Simulation summary

InAlSb2 (space group Pmn21) / PBEsol / V/N: 32 Å³/atom
AlCuRu (space group P-3m1) / HSE12 / density of states within about 0.2 eV of the Fermi energy: 0.391 states/eV per atom
CNNb2Ta2 (space group P-3m1) / PBEsol / lowest zone-centre optic mode frequency (negative when imaginary): 76.93 1/cm / phonon-limited basal-plane resistivity at 300 K: 20.28 micro-ohm cm / phonon contribution to the c-axis resistivity at 300 K: 15.95 micro-ohm cm / electron-phonon coupling constant λ: 0.449 / 300 K electron mean free path: 7.013 nm
Sb3Al2N5 (space group I-4m2) / r2SCAN / lowest zone-centre optic mode frequency (negative when imaginary): -38.93 1/cm
A-La2O3 / PBEsol / V/N: 16 Å³/atom; vs measured: La2O3 (Ia-3): volume = 18.62 Å³/atom (diffraction)
GeRuZr2 (space group P2_1/m), in the Zr2CoGe lattice / HSEsol / theoretical VBM–CBM gap: 0.0 eV
NaGaPbO4 (space group I-4) / LDA (remark: doubtful: it includes the strain energy of another functional's geometry) / ΔHf: -1.5 eV atom⁻¹
O3SnTi (space group P2_1/m) / r2SCAN / theoretical Eg^dir: 2.478 eV